DFT results

1. greenockite (CdS), (101̄0) surface, 10.7-Å-thick slab: r2SCAN VBM depth below vacuum 6.19 eV [measured: CdS (P63mc): ionisation energy 7.26 eV (photoemission)]
2. SnGe2 in P3m1, (11-20) surface, 4.2 Å film, hydrogen-capped: PBEsol VBM depth below vacuum 4.89 eV
3. Be₂MgAs₂(112̄0) surface in P3̄m1, 3.8-Å-thick slab: HSE06@PBE VBM depth below vacuum 5.67 eV
4. B₂AsSb(112̄0) surface in R3m, 7.2-Å-thick slab: HSE06@PBE VBM depth below vacuum 5.28 eV
5. AlYO₃(112̄0) surface in R3̄c, 8.0-Å-thick slab: PBE VBM depth below vacuum 6.36 eV
6. SbAsP2 in P1, sheet, 2 layers: HSEsol (remark: doubtful: the step to a band edge, which was taken from another method's bands, may not hold here) VBM depth below vacuum 4.06 eV
7. SnPbTe₂(1 1 0) surface in P4/mmm, 16.2-Å-thick slab: PBE VBM depth below vacuum 4.19 eV
8. InSc2N3 in Immm, (010) surface, 9.1 Å film: LDA VBM depth below vacuum 4.48 eV
9. MgS(101̄0) surface in P6₃mc, 3.5-Å-thick slab: PBE VBM depth below vacuum 4.73 eV
10. Sn₂SeTe(112̄0) surface in R3̄m, 8.7-Å-thick slab: r2SCAN VBM depth below vacuum 4.63 eV
11. Y2Sc3N5 in C2/m, (100) surface, 9.5 Å film: PBEsol VBM depth below vacuum 3.10 eV
12. AlGaAsSb(112̄0) surface in R3m, 4.2-Å-thick slab: PBE VBM depth below vacuum 5.20 eV